Formula	Symmetry	Case	Method	Remark	Result	expt.
Pb2CdS3	P2_1/m	-	r2SCAN+rVV10	-	formation energy -0.68 eV per atom	-
Al3Mo8N16	P2/m	(1 0 1) facet	r²SCAN	-	specific surface energy 1.46 J m-2	-
LaFe2Si2	I4/mmm	-	r²SCAN	-	net spin moment 0.00 μB/atom	-
Co2MnGe	Cmcm	-	r²SCAN	-	net spin moment 1.27 μB/atom	Co2MnGe (Fm-3m): saturation moment per atom = 1.27 μB (low temperature compared to Tc, SQUID magnetometry)
Sc4Al2O9	P-3c1	-	r²SCAN	-	formation energy -3.61 eV per atom	-
Na2Nb4O5Cl2	I4/mmm	-	r²SCAN	-	density 4.78 g/cc; formation energy with respect to competing phases 29 meV per atom; cohesive energy 5.73 eV per atom; DOS(EF) 0.15 per eV per atom	-
CsRb2Cu3(AsO4)2	R-3m	(01-15) surface	r²SCAN	may be polar	specific surface energy 0.49 J m-2	-
Ag3As2O7	P2_1/c	-	r²SCAN	-	formation energy -0.83 eV per atom	-
6H-perovskite Ba3DyRu2O9	-	-	r²SCAN	-	shear modulus of elasticity 56 GPa; Young modulus 148 GPa	-
Bi4Si3O12	I-43d	-	r²SCAN	-	V/N 14.4 Å^3/atom	volume = 14.28 Å³/atom (diffraction)
RbSc4S6	P2/m	-	r²SCAN	-	net spin moment 0.00 μB/atom	-
Nd2CoO4	I4/mmm	-	HSE	4f moments left out	largest local moment 2.51 μB; μ0M 0.00 T; energy change from FM to the most stable non-FM ordering -91 meV per magnetic atom	-
KBa2Bi5O12	P1	-	r²SCAN	-	V/N 16.4 Å^3/atom	-
Sr3IrO6	R-3c	-	HSE	-	computed band-gap energy 2.26 eV	-
YNbN2	Pnma	(1 1 1) facet	r²SCAN	on (111), C next to Nb and Y, H to N, Nb and Y	CH4 dissociation barrier starting from the gas-phase molecule at the r2SCAN level 0.83 eV; DFT-r2SCAN reaction barrier for CH4 dissociation from the adsorbed molecular precursor 1.03 eV; r2SCAN transition-state energy for CH4 dissociation 0.83 eV	-
PdSnTe	P2_13	-	r²SCAN	-	incompressibility 86 GPa	-